Computed values

| Compound | Space group | System | Functional | Remark | Result | lab value |
|---|---|---|---|---|---|---|
| trigonal NiNbTe | P3m1 | on the lattice of NiSbTe | rVV10 | - | ⟨dNN⟩ 2.515 Å; mean distance between the niobium site and the 3 closest atoms 2.452 Å | - |
| rhombohedral H₃SBr | R3m | -1.5% uniaxial strain along [1-100] | r2SCAN+D4 | doubtful: it relaxed to a cell whose proportions differ from the given one's by over 8% | volume per atom 15 Å³ per atom | - |
| rhombohedral Zn₃MoO₆ | R3 | - | r²SCAN | - | ΔEf -1.8 eV/atom | - |
| monoclinic SrAl₂O₄ | P2₁/m | - | MS1 | - | volume per atom 11 Å³ per atom | SrAl2O4 (P21): volume 13.71 Å³/atom (diffraction) |
| trigonal Hf₂C | P3̄1m | - | PBEsol | - | density of states within about 0.2 eV of the Fermi energy 0.836 states/eV per atom | - |
| orthorhombic Ir₂CuAgAl₄ | C222 | - | r²SCAN | - | calculated band-gap energy 0.0 eV | - |
| orthorhombic AgInSn | Ima2 | - | r²SCAN | - | calculated band-gap energy 0.0 eV | - |
| tetragonal Hf₃VC₄ | I4/mmm | - | r²SCAN | - | ΔEf -0.9 eV/atom | - |
| tetragonal MgTiPt₆ | P4/mmm | - | rev-vdW-DF2 | - | volume per atom 15 Å³ per atom | - |
| rhombohedral BaNiSi₂ | R3m | - | r2SCAN+rVV10 | - | volume per atom 21 Å³ per atom | - |
| BaS3 | P-421m | +1.5% biaxial strain in the (001) plane | MACE-MPA-0+D3(BJ) (machine-learned potential) | - | volume per atom 26 Å³ per atom | unstrained BaS3 (P21212): volume 24.16 Å³/atom (diffraction) |
| tetragonal La₂ZnO₂ | I4/mmm | - | PBEsol | - | a-axis lattice constant 4.099 Å; lattice constant c 12.63 Å; density ρ 5.871 g/cm³; ⟨dNN⟩ 2.592 Å | - |